DFT results

HfTaZr<sub>2</sub>Ge<sub>2</sub> in P4mm, no. 99 by PET-OMAD-S (machine-learned potential) → elastic constant C11 141.5 GPa, elastic constant C12 163.3 GPa, elastic constant C13 85.62 GPa, elastic constant C33 274.6 GPa, elastic constant C44 41.58 GPa
Cu<sub>2</sub>MnGeS<sub>4</sub> in I-42m, no. 121, ε<sub>biax</sub> = +2% in the (001) plane, all other strains zero by DFT-HSE06 → computed band gap 1.61 eV; vs expt.: unstrained Cu2MnGeS4 (Pmn21): band gap = 1.9 eV
PbSn<sub>4</sub>CdSe<sub>6</sub> in P2/m, no. 10 by PET-OMat-S (machine-learned potential) (remark: without LO-TO splitting) → top optical phonon 153 cm-1
Mn<sub>5</sub>Pt in P-62m, no. 189, in the Mn<sub>5</sub>Ni lattice by vdW-DF-cx → density of states within about 0.2 eV of the Fermi level 1.126 states/eV per atom
Fe<sub>2</sub>Ni<sub>7</sub> in P-62m, no. 189 by r²SCAN-L → net moment 1.10 μB/atom
MgZn6Se5Te2 in R3m, +1.6% biaxial strain in the (0001) plane by AM05 → computed smallest direct gap 0.518 eV
CuAg<sub>2</sub>PCl<sub>6</sub> in R3, no. 146 by HSE06+D3 → computed smallest direct gap 3.026 eV
TiNbRh6In4 in Cmmm by DFT-r2SCAN → lattice constant a 6.284 Å, lattice constant b 20.17 Å, lattice constant c 3.077 Å, density 10.37 g/cm³, mean distance to the nearest neighbour 2.713 Å
Ti<sub>4</sub>CoAu in P4/mmm, no. 123 by DFT-PBEsol → energy of formation -0.34 eV/atom
In<sub>3</sub>Ga<sub>4</sub>SbAs<sub>6</sub> in R3m, no. 160 by DFT-r2SCAN → density 5.429 g/cm³, mean distance to the nearest neighbour 2.507 Å, lattice constant a 4.192 Å, lattice constant c 72.04 Å, mean distance from the Sb site to its 4 nearest neighbours 2.658 Å
MnFeCo<sub>3</sub>Pt<sub>3</sub> in P4mm, no. 99 by optB88-vdW → net moment 1.39 μB/atom
Pd5AuBi4 in Immm, on the lattice of Pd5AuSn4 by DFT-r2SCAN → mean distance to the nearest neighbour 2.726 Å, mean distance from the Bi site to its first shell of neighbours 2.774 Å
HgZn7S6Se2 in P3m1 by Stillinger-Weber (force field) → volume 21.2 Å³/atom
LuMnRh<sub>2</sub> in Pmmm, no. 47, in the TiMnRh<sub>2</sub> lattice by DFT-PBEsol → density of states within about 0.4 eV of the Fermi level 0.548 states/eV per atom, largest spin moment on one atom 3.305 μB
SnBiSe<sub>3</sub> in R-3, no. 148 by HSE06+D3 → computed smallest direct gap 0.637 eV
Au<sub>4</sub>SnSb in P4mm, no. 99 by DFT (LDA) → energy of formation -0.06 eV/atom
Y2MnZrS6 in R3, -1.6% biaxial strain in the (10-10) plane by DFT-HSE06 → largest spin moment on one atom 4.496 μB, energy relative to the unstrained cell 3.729 meV/atom, mean in-plane stress, positive in tension -1.562 GPa
Au3InBi in P3m1, +2% biaxial strain in the (0001) plane by PET-OMat-S (machine-learned potential) → volume 24.1 Å³/atom
Ca<sub>2</sub>RuAg<sub>3</sub>O<sub>6</sub> in C2/m, no. 12 by DFT-r2SCAN → volume 15.0 Å³/atom
MgGa<sub>2</sub>SiN<sub>4</sub> in Pmm2, no. 25 by DFT-PBEsol → shear modulus (Hill average) 97.10 GPa, Young's modulus (Hill average) 246.0 GPa, Poisson's ratio (Hill average) 0.267, longitudinal speed of sound in a polycrystal 8.106 km/s, transverse speed of sound in a polycrystal 4.572 km/s
Fe<sub>2</sub>BiSbO<sub>8</sub> in Immm, no. 71 by DFT-PBEsol → largest spin moment on one atom 1.798 μB, density of states within about 0.4 eV of the Fermi level 0.421 states/eV per atom
SrB2F8 in P-3m1 by rev-vdW-DF2 → energy of formation -3.28 eV/atom; vs expt.: SrB2F8 (phase not stated): formation enthalpy = -921 kcal/mol, or -3.63 eV/atom (298 K)
C<sub>6</sub>H<sub>6</sub>S<sub>6</sub> in P2<sub>1</sub>/c, no. 14 by r²SCAN+D3(BJ) → volume 13.3 Å³/atom; vs expt.: volume = 14.51 Å³/atom (293 K, diffraction)
LiGaCl<sub>3</sub>Br in P1, no. 1 by DFT-PBEsol → mean electron mass 0.65 m_e